As measured, Ta (Im-3m) has a longitudinal speed of sound of 4100 m/s, or 4.1 km/s (bcc), a transverse speed of sound of 2.03 km/s and a Debye temperature of 240 K (compiled low-temperature limit). With BEEF-vdW, we obtain for body-centered cubic tantalum metal a longitudinal sound speed cl of 4.16 km s⁻¹, a speed of sound (shear) of 1.98 km s⁻¹ and a Debye temperature of 251 K. As measured, CuInTe2 (I-42d) has a longitudinal speed of sound of 3.52 km/s (at room temperature, by ultrasonic pulse-echo, on a polycrystal), a transverse speed of sound of 1.85 km/s (at room temperature, by ultrasonic pulse-echo, on a polycrystal) and a Debye temperature of 195 K (chalcopyrite). Calculations on copper indium telluride (space group I-42d) with r²SCAN yield a longitudinal sound speed cl of 3.63 km s⁻¹, a speed of sound (shear) of 1.92 km s⁻¹ and a Debye temperature of 203 K. When FeGa3 (P42/mnm) is measured, the Debye temperature is 382 K (single crystal, calorimetric, T^3 term of heat capacity below 3 K). With BEEF-vdW, we obtain for iron trigallide (space group P42/mnm) a longitudinal sound speed cl of 5.13 km s⁻¹, a speed of sound (shear) of 3.05 km s⁻¹ and a Debye temperature of 393 K. In experiments on NaBrO3 (P213), the longitudinal speed of sound is 4 km/s (298 K), the transverse speed of sound is 2.235 km/s (cubic, single crystal, 298 K, Hill average of single-crystal constants, adiabatic, ultrasonic pulse) and the Debye temperature is 247 K. With rVV10, we obtain for NaBrO3 (space group P213) a longitudinal sound speed cl of 4.28 km s⁻¹, a speed of sound (shear) of 2.42 km s⁻¹ and a Debye temperature of 324 K.